CSi7 (space group Amm2), uniaxially strained by -0.5% along [010] | AM05 | DOS near EF (about ±0.2 eV): 0.103 states/eV per atom
Sb4Se2STe3 (space group Cm) | PBEsol+D3(BJ) (remark: doubtful: the average over energy may be far from the value at the Fermi level itself, and can even change the other way) | DOS near EF (about ±0.2 eV): 0.197 states/eV per atom
CdSnN2 (space group P3m1), in the ZnSnN2 lattice | PBE | DOS near EF (about ±0.2 eV): 0.153 states/eV per atom | average vF: 1.902 10⁵ m/s
ordered Hf0.75Zr0.25C (space group P4/mmm) | PBEsol | DOS near EF (about ±0.2 eV): 0.144 states/eV per atom
R8 Ge (space group R-3) | LDA | DOS near EF (about ±0.2 eV): 0.110 states/eV per atom
Al (space group Fm-3m), at 4 GPa | PBEsol | DOS near EF (about ±0.2 eV): 0.377 states/eV per atom | average vF: 14.82 10⁵ m/s | ħω_p (directional average): 12.46 eV | orientation-averaged ρλ product: 4.979 10⁻¹⁶ Ω m² [experiment: Al (Fm-3m) at ambient pressure: plasma energy 12.5 eV (298 K, intraband Drude strength, optical), product of resistivity and mean free path 7.6 10⁻¹⁶ Ω m² (single crystal, by Fuchs' model, residual resistivity against thickness)]
Pt3Ge (space group C2/m) | LDA (remark: doubtful) | DOS near EF (about ±0.2 eV): 0.231 states/eV per atom
Co3RuSi4 (space group R3) | PBEsol | DOS near EF (about ±0.2 eV): 0.604 states/eV per atom | spin polarisation of the electronic states near the Fermi level: -36.76 % | highest spin moment of any atom: 0.249 Bohr magnetons
TiPdSi2 (space group Pmc21) | r2SCAN | DOS near EF (about ±0.2 eV): 0.382 states/eV per atom
TiVCu2 (space group Pmm2) | PBE | DOS near EF (about ±0.2 eV): 0.816 states/eV per atom | average vF: 3.176 10⁵ m/s
W5Co (space group Cmmm), pressure: 7.5 GPa | r2SCAN | DOS near EF (about ±0.2 eV): 0.591 states/eV per atom | spin polarisation of the electronic states near the Fermi level: 6.57 % | highest spin moment of any atom: 1.769 Bohr magnetons
Cu (space group Fm-3m), +0.8% uniaxial strain along [111] | PBE | DOS near EF (about ±0.2 eV): 0.292 states/eV per atom | average vF: 11.01 10⁵ m/s | strain energy: 0.402 meV per atom | uniaxial tensile stress (negative in compression): 1.446 GPa